Calculated properties

r²SCAN gives alumina trihydrate (Al(OH)3) (space group R3c, #161) an E_form of -1.9 eV/atom. Experimentally, Al(OH)3 (phase not stated) has a formation enthalpy of -1.891 eV/atom (298 K).
r²SCAN predicts that CaCdC (space group F-43m, #216) has an E_form of 0.3 eV/atom.
GGA-PBE predicts that TaReB (space group Pmma, #51) has an E_form of -0.6 eV/atom.
r2SCAN+rVV10 gives Cs2OsO4Cl2 (space group P-4m2, #115) an E_form of -1.6 eV/atom.
r²SCAN predicts that AgCSO3F3 (space group R3) has an E_form of -1.3 eV/atom.
r²SCAN gives Si5P4 (space group I-4, #82) an E_form of -0.1 eV/atom.
r2SCAN+U predicts that NaCo2F8 (space group P-1) has an E_form of -2.1 eV/atom.
r²SCAN predicts that RbSnF3 (space group P31c, #159) has an E_form of -2.6 eV/atom.
GGA-PBEsol gives Rb3Tl7S5 (space group P1, #1) an E_form of -0.5 eV/atom.
r²SCAN gives TlSe-type thallium indium sulfide an E_form of -0.7 eV/atom.
r2SCAN+rVV10 gives RbLuMgF6 (space group F-43m, #216) an E_form of -3.9 eV/atom.
r²SCAN gives CsAgPdCl6 (space group F-43m, #216) an E_form of -1.0 eV/atom.
r2SCAN+rVV10 gives Cs4AsI (space group Pmn2_1, #31) an E_form of -0.9 eV/atom.
r²SCAN predicts that Y2Zn3N4 (space group P3m1) has an E_form of -0.9 eV/atom.
r²SCAN gives CuCrO(AsO4) (space group C2/c, #15) an E_form of -1.5 eV/atom.
r²SCAN predicts that RbCu2F6 (space group I41/amd) has an E_form of -2.1 eV/atom.
r²SCAN gives CoGa2Se4 (space group I-4, #82) an E_form of -0.6 eV/atom.
r²SCAN gives chromic arsenate (CrAsO4) (space group Cmcm, #63) an E_form of -1.8 eV/atom. In the lab, CrAsO4 (phase not stated) shows a formation enthalpy of -1062.1 kJ/mol (298.15 K).
HSE gives beryllium carbonate (BeCO3) (space group Cc, #9) an E_form of -1.9 eV/atom. Measurements on BeCO3 (phase not stated) find a formation enthalpy of -245 kcal/mol (298.15 K).
r²SCAN predicts that RbAg3O2 (space group Cmme, #67) has an E_form of -0.5 eV/atom.
r²SCAN predicts that BaPd4PtAs3 (space group Cmcm, #63) has an E_form of -0.7 eV/atom.
r²SCAN predicts that CsMgVO4 (space group F-43m) has an E_form of -2.7 eV/atom.
GGA-PBE predicts that Heusler Rh2MnGe (space group Fm-3m, #225) has an E_form of -0.4 eV/atom.
r²SCAN gives WRu2B (space group Cmcm) an E_form of -0.2 eV/atom.
r2SCAN+rVV10 predicts that Cd2GeSe4 (space group I-4, #82) has an E_form of -0.6 eV/atom.
r2SCAN+D4 predicts that HgAu2O4 (space group I4_1/a, #88) has an E_form of -0.3 eV/atom.
r²SCAN predicts that LaPtH6 (space group R-3m, #166) has an E_form of -0.4 eV/atom.
GGA-PBE predicts that rock-salt YAs (space group Fm-3m) has an E_form of -1.6 eV/atom. In experiments on it, the formation enthalpy is -324 kJ/mol, or -1.68 eV/atom (298 K, thermochemical tables).
r²SCAN predicts that KNb3O4F2 (space group Cm) (no spin) has an E_form of -2.6 eV/atom.
r²SCAN predicts that NaRuGe (space group I-42m, #121) has an E_form of -0.1 eV/atom.
r2SCAN+rVV10 gives Cs2BeMn2Te4 (space group P4_2/mcm, #132) an E_form of -0.9 eV/atom.
r²SCAN predicts that HfTaW4 (space group F-43m, #216) has an E_form of -0.1 eV/atom.